Simulation summary

compound  symmetry  system  method  average volume per atom [Å^3/atom]  expt.
CuSc4Ta7O24  #3  -  HSE06  11.7  -
NdB6  Pm-3m  -  PBEsol  9.9  volume 10.05 Å³/atom (diffraction)
ZnSiAs2  C222  -  r2SCAN  21.4  -
Fe3Al2Si3O12  #230  -  HSE06  9.6  volume 9.54 Å³/atom (100 K, diffraction)
SrBi4Ti4O15  #36  -  r2SCAN  12.8  -
ZnTiO3  #74  -  PBE0  11.1  -
CaO  #194  -  r2SCAN  13.9  CaO (Fm-3m): volume 13.95 Å³/atom (298 K, diffraction)
ZrGeTe  #129  non-spin-polarized  r2SCAN+rVV10  22.9  ZrGeTe (P4/nmm): volume 21.42 Å³/atom (diffraction)
HfNiAl  #74  -  r2SCAN  15.1  -
GaZrTaO6  #150  -  r2SCAN  11.2  -
LiVO3  #14  -  r2SCANh  11.7  -
GeV2O5  Cmcm  -  r2SCAN  11.0  -
KHf4Nb2N9  C2/m  -  r2SCAN  15.7  -
Mg2TiO4  #91  -  r2SCAN+U  10.7  -
Li2MgZn4TiS8  #81  -  r2SCAN  20.4  -
Cd4TaNb3O14  #166  -  r2SCAN  12.7  -
Rb2CaHgF6  #14  -  r2SCAN  17.9  -
K2BaGe4B14N14  P3  -  r2SCAN  15.7  -
NaCeZr2N4  #166  -  PBEsol  13.4  -
α-Fe2O(PO4)  -  -  r2SCAN+U  11.2  Fe2O(PO4) (I41/amd): volume 11.13 Å³/atom (17 K, diffraction)
Rh3Si  #140  -  r2SCAN  13.3  -
CsBa6TiRu4O18  #164  -  PBEsol  15.2  -
BaSrNdAlSe5  #69  -  r2SCAN  27.3  -
Zr8O15  #25  -  r2SCAN  11.7  -
BiSb3O6  P-1  -  r2SCAN  17.3  -
Nb2CI2  #164  -  r2SCAN+D4  21.6  -
Ba2In2B3N3  P321  -  r2SCAN  20.1  -
Ba3Sr2Sc4NbO13  #123  -  r2SCAN  14.6  -
Cd3SnTe5  #1  -  r2SCAN+rVV10  34.8  -
1H-CaAlSi  #187  -  r2SCAN  22.3  -
Mg4InSbTe4  #4  -  HSE06  34.2  -
Cu3PaSe4  #215  -  r2SCAN+rVV10  24.6  -